{"compound": "hexagonal ZnO (zinc(II) oxide)", "space_group": "P6_3/mmc, no. 194", "method": "HSE06@PBE", "calculated direct gap Eg,dir [eV]": 2.380, "expt.": "ZnO (P63mc): band gap 3.2 eV (300 K)"}
{"compound": "rhombohedral Sb2Se2Te", "space_group": "R-3m, no. 166", "method": "r2SCAN+D3(BJ)", "cell volume per atom [Å3/atom]": 28.8, "expt.": "Sb2Se2Te (R3m): volume 28.79 Å³/atom (diffraction)"}